First-principles data

When thallous nitrite (TlNO₂) in P3₁21, no. 152 is calculated with optB88-vdW (remark: doubtful), the hole mass (harmonic mean over directions) is 4.687 m_e.

When HfZrSi₄C₆ in Cm, no. 8 (-1% (001) biaxial strain) is calculated with r²SCAN, the mean electron effective mass is 0.33 electron masses.

We ran PET-MAD-S 1.6 (machine-learned potential) on strontium silicofluoride (SrSiF₆) in R3̄, no. 148 (remark: doubtful: it relaxed to a cell whose proportions differ from the given one's by over 8%) and found that its volume is 13.7 Å³ per atom.

When Be₃HgZn₃S₇ in R3m, no. 160 is calculated with HSE06, the computed band gap is 2.47 eV.

We ran PBEsol on Ag₄AuIn₃ in P2/m, no. 10 (at the lattice parameters of Ag₄CuIn₃) and found that its density of states within about 0.2 eV of the Fermi level is 0.249 states/eV per atom.

When ordered Hf₀.₇₅Zr₀.₂₅O₂ in P4̄m2, no. 115 (-1% (001) biaxial strain) is calculated with PBEsol, the volume is 10.7 Å³ per atom.

We ran mBJ+SOC on CaTiIrAl in F-43m (remark: doubtful) and found that its mean electron effective mass is 1.14 electron masses.

When YCrO3 in Pnma (-0.8% uniaxial strain along [100]) is calculated with HSE06 (remark: not the ground state), the largest spin moment on one atom is 2.838 μB. Experiment gives unstrained YCrO3 (Pnma) an ordered moment of 2.96 μB (for Cr, 4.2 K).

We ran HSE12s on Pt₄Ni₃ in R3, no. 146 (spin-restricted) and found that its computed band gap is 0.00 eV.

When Al₅N₃PAs in Imm2, no. 44 (+1% (010) biaxial strain) is calculated with WC, the density of states within about 0.2 eV of the Fermi level is 0.043 states/eV per atom.

When Zr₂TiV₆Mn₃ in Immm, no. 71 (-0.5% [001] uniaxial strain) is calculated with r²SCAN, the density of states within about 0.4 eV of the Fermi level is 0.981 states/eV per atom, the energy relative to the unstrained cell is 0.204 meV/atom and the uniaxial stress, positive in tension is -1.112 GPa.

We ran AM05 on Ni3In in P63/mmc and found that its formation energy is -0.10 eV per atom. When Ni3In (P63/mmc) is measured, the formation enthalpy is -46.93 kJ/mol (298.15 K, experimental value quoted from Schmid).

When Zr₂Ti₂CN₃ in R3m, no. 160 is calculated with PBEsol, the volume is 10.8 Å³ per atom.

When CoNiAl₂ in Pmma, no. 51 (+1% (010) biaxial strain) is calculated with r²SCAN, the volume is 11.6 Å³ per atom.

When GaBr₂I in C2/m, no. 12 (P = 6 GPa) is calculated with DD-PBE0, the computed band gap is 3.93 eV.

We ran LDA on Zr6MnSn2 in P-62m (at 6 GPa) and found that its density of states within about 0.2 eV of the Fermi level is 1.082 states/eV per atom.

When TaSbRh6 in P4/mmm (-3.6% uniaxial strain along [110]) is calculated with HSE06, the volume is 14.3 Å³ per atom.

When CuInSn in P4mm, no. 99 (P = 1 GPa) is calculated with SCAN, the density of states within about 0.2 eV of the Fermi level is 0.374 states/eV per atom.

We ran PBEsol on V₃InN in Pm3̄m, no. 221 and found that its formation energy is -0.56 eV per atom.

When Fe₉Co₂Ni in P4/mmm, no. 123 is calculated with r²SCAN, the formation energy is -0.11 eV per atom.

We ran r²SCAN on V3Nb2 in R-3m and found that its density is 7.380 g/cm³, its mean distance to the nearest neighbour is 2.670 Å, its lattice constant a is 4.390 Å, its lattice constant c is 13.70 Å and its mean distance from the Nb site to its 8 nearest neighbours is 2.725 Å.

When BaNb2O6 in Pmma (+1.6% biaxial strain in the (010) plane, other dimensions held) is calculated with r²SCAN (remark: doubtful), the hole mass (harmonic mean over directions) is 2.309 m_e.

We ran LDA on Ta4CoRh in F-43m (remark: not the ground state; doubtful: it includes the strain energy of another functional's geometry) and found that its formation energy is 0.52 eV per atom.

We ran r²SCAN on Pd₂AgCu₃ in P4/mmm, no. 123 and found that its volume is 13.6 Å³ per atom.